EuSrAsI (space group R3m) / GGA-PBEsol / net moment 1.75 μB/atom
GeI2, nanosheet / revPBE / ionization energy 6.03 eV
ZrTi2TaVN5 (space group Imm2) / GGA-PBE / density of states within about 0.2 eV of the Fermi level 0.512 states/eV per atom / spin polarisation near the Fermi level 17.41 % / largest spin moment on one atom 1.070 μB
In3PAs2 (space group C222_1) / HSE06 / calculated band gap 0.71 eV; vs experimental value: In3PAs2 (alloy, F-43m): band gap 0.7 eV (0 K, transmission edge and photoluminescence)
Mg2CaCl6 (space group C2/m) / PBEsol+D3(BJ) (remark: doubtful: it includes the strain energy of another functional's geometry) / energy of formation -2.19 eV/atom
chalcopyrite AgGaS2 (space group I-42d), +2% biaxial strain in the (001) plane, other dimensions held / HSE06@PBE / calculated band gap 2.00 eV; vs experimental value: unstrained AgGaS2 (I-42d): band gap 2.7 eV (77 K, photoluminescence excitation)
Cd2AsI (space group R-3m) / GGA-PBE / density of states within about 0.2 eV of the Fermi level 0.241 states/eV per atom / mean Fermi velocity 5.745 10⁵ m/s
Sn3Ge3N8 (space group Pm) / GGA-PBE / lattice constant a 8.493 Å / lattice constant b 3.285 Å / lattice constant c 8.539 Å / density 5.477 g/cm³ / mean distance to the nearest neighbour 1.914 Å / β of the conventional cell 119.2 °
SbNbO4 (space group Cmmm) / GW (G0W0@PBEsol) / calculated smallest direct gap 0.862 eV; vs experimental value: SbNbO4 (Pna21): band gap 3.1 eV (powder)
HfZrCu (space group I4mm) / PW91 / density of states within about 0.2 eV of the Fermi level 0.538 states/eV per atom / mean Fermi velocity 4.089 10⁵ m/s
In2S3, nanosheet / GGA-PBEsol / electron affinity 4.18 eV
Ba2CuTe3 (space group P-6) / PBE+D3(BJ) / density of states at the Fermi level 1.347 states/eV per atom